DFT results

formula; space group; system; theory; remark; volume [Å³ per atom]; experiment
AuCo2Sn2; Pmma; -; MACE-MPA-0 (machine-learned potential); -; 16.7; -
CoIrCaSi2; F222, orthorhombic; F222 configuration; DFT-r2SCAN; -; 15.8; -
NdIrSb; I41md; -; DFT-PBEsol; -; 23.4; -
WSe2; P-6m2, hexagonal; under an applied pressure of 0.5 GPa; GFN1-xTB (tight binding); -; 19.2; WSe2 (P63/mmc) at ambient pressure: volume 20.15 Å³/atom (diffraction)
CoOsZr2; R-3m, rhombohedral; (110)-plane biaxial strain: -3%; DFT-r2SCAN; not the ground state; 16.6; -
Zn2SnCdTe4; I-4, tetragonal; (001)-plane biaxial strain: +1.5%; DFT-HSE06; -; 34.6; -
InPt6Pd2; Imm2, orthorhombic; (100)-plane biaxial strain: +2.25%; DFT-HSE06; -; 15.6; -
Lu2Ba3S6; I4/mmm, tetragonal; -; DFT-PBEsol; -; 28.2; -
In4HgAs4Se; R3m, rhombohedral; -; DFT-r2SCAN; -; 28.7; -
Zn2Mg5Se3Te4; R3m, rhombohedral; -; DFT-r2SCAN; -; 29.0; -
Sn2InCuO6; R3, rhombohedral; -; vdW-DF-cx; -; 12.7; -
Sn4C2TeSe; P-6m2; at 9 GPa; HISS; -; 18.1; -
AuLaTe2; Pc, monoclinic; -; DFT-PBEsol; -; 35.8; -
MoNb2HfC4; C2/m, monoclinic; -; DFT-r2SCAN; -; 11.3; -
Zn4SSe2Te; R3m, rhombohedral; -; DFT-r2SCAN; -; 23.3; -
Ni2TaW5; P-4m2, tetragonal; -; HSEsol; -; 14.5; -
Si2H2Cl4; P21/c; -; DFT (LDA); -; 19.6; -
4H-Ge; P63/mmc; +1% uniaxial strain along [0001]; DFT (LDA); -; 22.8; unstrained Ge (Fd-3m): volume 22.64 Å³/atom (298 K, diffraction)
Ni7Co; R-3m; -; DFT-HSE06; doubtful; 11.3; -
Pt8VTa; Cmmm, orthorhombic; -; PET-OMAD-S (machine-learned potential); -; 15.0; -
GaZnCd4N2; P-6m2, hexagonal; -; DFT-PBEsol; -; 16.6; -
Mg2GePbP4; I-4, tetragonal; -; DFT-r2SCAN; -; 24.1; -
TiNi5; Cmmm; +0.75% biaxial strain in the (001) plane; DFT-PBEsol; -; 11.0; -
Mo4Ti3; I4/mmm, tetragonal; under an applied pressure of 2.5 GPa; DFT-PBEsol; -; 15.3; -
SiO2; Fd-3m, cubic; +4.5% [111] uniaxial strain; DFT-r2SCAN; -; 17.3; unstrained SiO2 (Fd-3m): volume 15.04 Å³/atom (diffraction)
Al2NaAgTe4; I-4, tetragonal; -; PET-OMat-S (machine-learned potential); -; 33.2; -
CFN; P4/nmm, tetragonal; -; rVV10; -; 16.9; -
Ga4NPAs2; P-4m2; -; DFT-r2SCAN; -; 18.8; -
NiSrSb2O6; R3, rhombohedral; -; PET-OMat-S (machine-learned potential); -; 14.9; -
IrO2; Pa-3, cubic; under an applied pressure of 20 GPa; MS-PBEl; -; 9.3; IrO2 (P42/mnm) at ambient pressure: volume 10.68 Å³/atom (diffraction)
CuBr2; C2/m; -; GFN1-xTB (tight binding); doubtful: it relaxed to a cell whose proportions differ from the given one's by over 8%; 24.1; volume 25.58 Å³/atom (293 K, diffraction)
PtRh3Y4; P4/mmm, tetragonal; (110)-plane biaxial strain: +3%; DFT-PBEsol; -; 20.2; -